SnS2 (P21/c); r²SCAN; ρ 3.467 g/cm^3; mean NN distance 2.415 Å; a 8.235 Å; b 8.954 Å; cell length c 14.78 Å; cell angle beta (conventional cell) 105.4 °; vs experimental value: SnS2 (hexagonal, P-3m1): density 4.51 g/cm³
NiIn4 (I41/a, No. 88); PBEsol (remark: doubtful: this method may have relaxed the cell to another structure than the given one); ρ 7.851 g/cm^3; mean NN distance 2.638 Å; a 6.018 Å; cell length c 12.10 Å; mean Ni-site bond distance (CN = 8) 2.643 Å
Ni9AlSn2 (P4/mmm, No. 123); r²SCAN; ρ 9.116 g/cm^3; mean NN distance 2.530 Å; a 3.658 Å; cell length c 10.79 Å; mean Ni-site bond distance (CN = 12) 2.573 Å
Ta2InSe2S2 (Cm); r²SCAN; ρ 7.077 g/cm^3; mean NN distance 2.586 Å; a 6.820 Å; b 16.24 Å; cell length c 6.833 Å; cell angle beta (conventional cell) 119.9 °
MgPb2ZnS4 (I-4); PBEsol; ρ 4.943 g/cm^3; mean NN distance 2.474 Å; a 6.278 Å; cell length c 10.78 Å; mean S-site bond distance (CN = 4) 2.614 Å
HgBe6Te7 (I-4m2); r²SCAN; ρ 5.600 g/cm^3; mean NN distance 2.486 Å; a 4.071 Å; cell length c 41.08 Å; mean Be-site bond distance (CN = 4) 2.466 Å
HfTaAl (P63/mmc, No. 194); r²SCAN; ρ 11.76 g/cm^3; mean NN distance 2.759 Å; a 4.751 Å; cell length c 5.582 Å; mean Ta-site bond distance (CN = 14) 3.036 Å
AgCuAl2Se4 (Pmm2, No. 25); HSE06; ρ 4.829 g/cm^3; mean NN distance 2.440 Å
AgLiWO4 (C2, No. 5), C2 ordering; PBEsol; ρ 6.180 g/cm^3; mean NN distance 1.866 Å; a 8.027 Å; b 7.775 Å; cell length c 9.955 Å; cell angle beta (conventional cell) 109.8 °
VCoGe (P-43m, No. 215); r²SCAN; ρ 7.152 g/cm^3; mean NN distance 2.349 Å; a 5.534 Å
CdSrCrSnO6 (F-43m, No. 216); r²SCAN; ρ 6.447 g/cm^3; mean NN distance 2.085 Å; a 7.835 Å; mean Cd-site bond distance (CN = 12) 2.771 Å
GaAlSTeSe (P1), P1 order with 43% unlike pairs; HSE06; ρ 4.135 g/cm^3; mean NN distance 2.337 Å; a 6.916 Å; b 8.030 Å; cell length c 10.52 Å
Ba2AgTl4Al3 (P-4m2, No. 115); r²SCAN; ρ 7.721 g/cm^3; mean NN distance 2.993 Å; a 4.889 Å; cell length c 11.53 Å; mean first-shell distance at the Tl site 2.858 Å
AuSb2 (Fm-3m, No. 225); PBEsol; ρ 9.421 g/cm^3; mean NN distance 2.932 Å; a 6.772 Å; mean Sb-site bond distance (CN = 4) 2.932 Å; vs experimental value: a = 6.656 Å (diffraction); AuSb2 (cubic, Pa-3): density 9.98 g/cm³
ZnNiPd6 (P4/mmm, No. 123); r²SCAN; ρ 11.05 g/cm^3; mean NN distance 2.709 Å; a 3.863 Å; cell length c 7.681 Å; mean Ni-site bond distance (CN = 12) 2.711 Å
Ag2Ga2STe3 (P1, No. 1), P1 chemical order, 58% hetero-pairs; r²SCAN; ρ 5.642 g/cm^3; mean NN distance 2.487 Å; a 7.424 Å; b 7.510 Å; cell length c 8.647 Å
CSe2 (Pbcn, No. 60); HSE06+D3; ρ 2.774 g/cm^3; mean NN distance 1.687 Å; a 6.345 Å; b 8.229 Å; cell length c 7.793 Å; smallest separation between any carbon atom and another atom 1.687 Å
MnFe5Tl4 (P4/mmm, No. 123); PBEsol; ρ 12.28 g/cm^3; mean NN distance 2.650 Å; a 3.113 Å; cell length c 16.07 Å; mean Tl-site bond distance (CN = 8) 2.799 Å
WTa2 (P-1); r²SCAN; ρ 17.51 g/cm^3; mean NN distance 2.772 Å; a 2.840 Å; b 5.376 Å; cell length c 7.093 Å; mean Ta-site bond distance (CN = 8) 2.826 Å
HgIn4P4Se (R3m, No. 160); r²SCAN; ρ 5.428 g/cm^3; mean NN distance 2.545 Å; a 4.196 Å; cell length c 51.92 Å; mean Se-site bond distance (CN = 4) 2.688 Å
La2Cd2Ge (Cmcm, No. 63); r²SCAN; ρ 6.724 g/cm^3; mean NN distance 2.958 Å; a 4.300 Å; b 28.54 Å; cell length c 4.630 Å; mean Cd-site bond distance (CN = 3) 2.748 Å
Zr3Ta3In2 (I4mm, No. 107); r²SCAN; ρ 10.54 g/cm^3; mean NN distance 2.937 Å; a 4.967 Å; cell length c 13.36 Å; mean Zr-site bond distance (CN = 9) 3.022 Å
TiRu3 (I4/mmm, No. 139); r²SCAN; ρ 10.38 g/cm^3; mean NN distance 2.685 Å; a 3.798 Å; cell length c 7.788 Å; mean Ru-site bond distance (CN = 12) 2.708 Å
W2Nb3Ni (Pmmm, No. 47); r²SCAN; ρ 11.95 g/cm^3; mean NN distance 2.628 Å; a 2.637 Å; b 4.079 Å; cell length c 9.110 Å; mean Nb-site bond distance (CN = 12) 2.922 Å
Ru4NiAl5 (C2/m, No. 12); PBEsol; ρ 7.696 g/cm^3; mean NN distance 2.534 Å; a 12.55 Å; b 4.181 Å; cell length c 5.113 Å; cell angle beta (conventional cell) 105.8 °
Zr4Rh4SbAs3 (P-43m, No. 215), -1.5% [001] uniaxial strain; HSE06; ρ 8.242 g/cm^3; mean NN distance 2.628 Å; smallest first-neighbour distance of antimony 2.671 Å; distance from Sb to its farthest first-shell neighbor 2.671 Å; mean transverse strain ε_trans 0.520 %
Mg3Sn3Se2Te4 (C2/m); PBEsol; ρ 5.612 g/cm^3; mean NN distance 2.900 Å; a 18.48 Å; b 4.246 Å; cell length c 8.511 Å; cell angle beta (conventional cell) 103.5 °
CoAl2Sn2 (C2/m, No. 12); r²SCAN; ρ 6.149 g/cm^3; mean NN distance 2.520 Å; a 9.095 Å; b 3.964 Å; cell length c 10.51 Å; cell angle beta (conventional cell) 92.56 °
Mg2Sc2Pd3Pt9 (Cm, No. 8), Cm chemical order, 33% hetero-pairs; r²SCAN; ρ 14.88 g/cm^3; mean NN distance 2.770 Å; a 16.75 Å; b 5.593 Å; cell length c 5.595 Å; cell angle beta (conventional cell) 109.5 °
Zr5Cu2In (I4/mmm, No. 139); r²SCAN; ρ 7.335 g/cm^3; mean NN distance 2.883 Å; a 4.368 Å; cell length c 16.57 Å; mean In-site bond distance (CN = 12) 3.146 Å
In3B3PSb5 (Pmm2, No. 25); PBEsol; ρ 6.788 g/cm^3; mean NN distance 2.479 Å; a 5.047 Å; b 5.088 Å; cell length c 9.686 Å; mean first-shell distance at the B site 2.719 Å
VS2 (R-3m); r2SCAN+rVV10 (remark: not the ground state; doubtful); ρ 3.407 g/cm^3; mean NN distance 2.339 Å; a 3.177 Å; cell length c 19.25 Å; mean V-site bond distance (CN = 6) 2.339 Å